Computed values

When In3WV4 [No. 123] is calculated with MACE-MPA-0 (machine-learned potential) (remark: without LO-TO splitting), the highest Γ-point phonon frequency is 229 1/cm. When C10H12Br2CuN4O2 [No. 2] (P = 4 GPa) is calculated with r²SCAN+D3(BJ)-ATM, the mean atomic volume is 9.0 A^3/atom. Measurements on C10H12Br2CuN4O2 (P-1) at ambient pressure find a volume of 10.84 Å³/atom (123 K, diffraction). We ran mTASK on MnPtCu2 [P4/mmm] (at 7.5 GPa) and found that its D(E) averaged from about 0.2 eV below to about 0.2 eV above EF is 0.178 states/eV per atom, its mean Fermi velocity ⟨vF⟩ is 8.759 10⁵ m/s, its DOS spin polarization near EF is -6.62 % and its maximum local spin moment is 4.287 μ_B. We ran r2SCAN on AlGa6BN4As4 [No. 1] (biaxially strained by +3% in the (001) plane) and found that its E_strain is 18.85 meV atom⁻¹ and its direction-averaged in-plane stress σip (positive for tension) is 6.175 GPa. When bismuth(III) telluride [No. 164] (biaxially strained by -1% in the (0001) plane) is calculated with GFN1-xTB (tight binding), the mean atomic volume is 29.8 A^3/atom. As measured, unstrained Bi2Te3 (R-3m) has a volume of 33.87 Å³/atom (diffraction). When CuMgRbTe2 [No. 119] (uniaxially strained by +3% along [110]) is calculated with HSE06, the mean atomic volume is 30.9 A^3/atom. When γ-Ta2Ba4O9 [No. 176] (uniaxially strained by +1.2% along [1-100]) is calculated with r2SCAN, the static k value is 17.4. When CoAsS3 [No. 12] is calculated with r²SCAN+rVV10, the D(E) averaged from about 0.2 eV below to about 0.2 eV above EF is 0.093 states/eV per atom.